{"formula": "Ag-Cd-Bi compound Ag4Cd4Bi", "sg": "I4/mmm", "xc": "GGA-PBEsol", "mean atomic volume [Å³ per atom]": 19.6}
{"formula": "InScZnO4 (indium scandium zinc oxide)", "sg": "R3m", "case": "-2% (0001) biaxial strain", "xc": "r²SCAN", "mean atomic volume [Å³ per atom]": 12.4}
{"formula": "NiAs-type NbS", "case": "at 2.5 GPa", "expt.": "NbS (P63/mmc) at ambient pressure: volume = 15.42 Å³/atom (diffraction)", "xc": "HSE", "mean atomic volume [Å³ per atom]": 15.1}
{"formula": "Ce2FeGe4 (cerium iron germanide)", "sg": "Amm2", "case": "-1% uniaxial strain parallel to [100]", "xc": "GGA-PBEsol", "mean atomic volume [Å³ per atom]": 19.3}
{"formula": "Mo3CAs", "sg": "Cmcm", "case": "+1% (001) biaxial strain", "xc": "HSE", "mean atomic volume [Å³ per atom]": 13.5}
{"formula": "Ta3B4 (tantalum boride)", "sg": "Immm", "case": "+1.2% (001) biaxial strain", "expt.": "unstrained Ta3B4 (Immm): volume = 10.30 Å³/atom (diffraction)", "xc": "MACE-MPA-0 (machine-learned potential)", "mean atomic volume [Å³ per atom]": 10.6}
{"formula": "CrFe3", "sg": "P-6m2", "xc": "PET-OMat-S (machine-learned potential)", "mean atomic volume [Å³ per atom]": 10.6}
{"formula": "MgCd6ZnS8 (magnesium cadmium zinc sulfide)", "sg": "P-42m", "case": "at 2 GPa", "xc": "r²SCAN", "mean atomic volume [Å³ per atom]": 23.6}
{"formula": "GeBi2Te4", "sg": "I-4m2", "expt.": "GeBi2Te4 (R-3m): volume = 29.61 Å³/atom (diffraction)", "xc": "r²SCAN", "mean atomic volume [Å³ per atom]": 33.6}
{"formula": "NaF2H", "sg": "R-3m", "expt.": "volume = 11.98 Å³/atom (diffraction)", "xc": "r²SCAN", "mean atomic volume [Å³ per atom]": 11.4}
{"formula": "C6Cl2N4S2", "sg": "P2_1/c", "case": "at 2 GPa", "expt.": "C6Cl2N4S2 (P21/c) at ambient pressure: volume = 15.53 Å³/atom (293 K, diffraction)", "xc": "r2SCAN+D3(BJ)-ATM", "mean atomic volume [Å³ per atom]": 13.9}
{"formula": "Co3Ni8", "sg": "C2/m", "xc": "EAM (force field)", "mean atomic volume [Å³ per atom]": 11.0}